With MS-B86bl, we obtain for CdBr2 (Fm-3m) a calculated lowest direct band-gap energy E_dir of 1.551 eV. Measurements on CdBr2 (R-3m) find a band gap of 4.5 eV.
With LDA, we obtain for trigonal LuInGa₂N₄ (P3m1, #156) a calculated lowest direct band-gap energy E_dir of 1.015 eV.
Calculations on HgIn4Sb4S (R3m) (+2% uniaxial strain along [1-100]) with HSE06 yield a calculated lowest direct band-gap energy E_dir of 0.152 eV, a strain energy of 1.721 meV/atom and a σ_uniaxial (tensile > 0) of 0.848 GPa.
Calculations on monoclinic PdTeO₃ (P2₁/m, #11) with DD-r2SCANH yield a calculated lowest direct band-gap energy E_dir of 2.676 eV.
With HSE06, we obtain for tetragonal boron antimonide (BSb) (P4₂/mnm, #136) a calculated lowest direct band-gap energy E_dir of 1.341 eV.
With HSE06, we obtain for zinc-blende CdS (F-43m) (+1% biaxial strain in the (110) plane, other dimensions held) a calculated lowest direct band-gap energy E_dir of 1.823 eV. In the lab, unstrained CdS (sphalerite, F-43m) shows a band gap of 2.42 eV (298 K).
Calculations on tetragonal CaSr₃S₄ (P4/mmm, #123) with DD-r2SCANH yield a calculated lowest direct band-gap energy E_dir of 4.282 eV.
Calculations on zinc-blende AlP (F-43m) (-1.5% biaxial strain in the (111) plane) with HSE06 yield a calculated lowest direct band-gap energy E_dir of 4.228 eV. Experimentally, unstrained AlP (F-43m) has a smallest direct gap of 3.62 eV (experimental value from Madelung's handbook).
Calculations on orthorhombic InAl₂P₃ (Imm2, #44) (P = 3 GPa) with DD-RSH-CAM yield a calculated lowest direct band-gap energy E_dir of 2.340 eV.
With DD-RSH-CAM, we obtain for orthorhombic LaTaN₂O (Pmc2₁, #26) a calculated lowest direct band-gap energy E_dir of 2.665 eV. In experiments on LaTaN2O (alloy, Imma), the band gap is 2.0 eV (optical measurement).
Calculations on trigonal Ti₂GeO₆ (P3̄1m, #162) (lattice fixed to that of Ti₂SnO₆) with HSE06 yield a calculated lowest direct band-gap energy E_dir of 3.210 eV.
With DD-r2SCANH, we obtain for tetragonal Ga₄AlP₅ (I4̄m2, #119) a calculated lowest direct band-gap energy E_dir of 2.391 eV.
With mBJ, we obtain for orthorhombic MgScGaO₄ (Imma, #74) a calculated lowest direct band-gap energy E_dir of 4.893 eV.
With HSE06, we obtain for tetragonal CuHg₂InSe₄ (I4̄, #82) (biaxially strained by -0.5% in the (001) plane) a calculated lowest direct band-gap energy E_dir of 0.290 eV, a strain energy of 0.282 meV/atom and a mean biaxial stress (tension positive) of -0.310 GPa.
Calculations on rhombohedral GaAl₃N₄ (R3̄m, #166) (-3% (0001) biaxial strain, out-of-plane dimension fixed) with HSE06 yield a calculated lowest direct band-gap energy E_dir of 5.825 eV. As measured, Al0.75Ga0.25N (alloy, wurtzite, P63mc) has a band gap of 5.25 eV (film, 300 K, deep-UV photoluminescence).
Calculations on Ca3BBiO3 (P63/mmc) with r2SCAN+D4 yield a calculated lowest direct band-gap energy E_dir of 2.531 eV.
Calculations on tetragonal In₇NP₆ (I4̄m2, #119) with GW (G₀W₀@PBEsol) yield a calculated lowest direct band-gap energy E_dir of 0.614 eV.
Calculations on hexagonal Na3P (P63/mmc) with PBEsol yield a calculated lowest direct band-gap energy E_dir of 0.427 eV.
Calculations on monoclinic Cs₃KAuI₂Cl (Pm, #6) with HSE06 yield a calculated lowest direct band-gap energy E_dir of 4.075 eV.
With HSE06+D3(BJ), we obtain for orthorhombic TeSe₃O₈ (Ama2, #40) (uniaxially strained by -3% along [010], zero transverse strain) a calculated lowest direct band-gap energy E_dir of 4.838 eV, a strain energy of 1.886 meV/atom and a σ_uniaxial (tensile > 0) of -1.456 GPa.
With HSE06, we obtain for orthorhombic InGaAl₂P₄ (Amm2, #38) a calculated lowest direct band-gap energy E_dir of 2.196 eV.
Calculations on KBrF2 (P63/mmc) with TASK yield a calculated lowest direct band-gap energy E_dir of 3.938 eV.
With HSE06, we obtain for HgGa2PbBr4 (C2/m) a calculated lowest direct band-gap energy E_dir of 2.849 eV and a harmonic mean of the directional hole effective masses of 0.644 m_0.
Calculations on tetragonal Ti₂N₂O (I4/mmm, #139) with M06-2X yield a calculated lowest direct band-gap energy E_dir of 5.038 eV.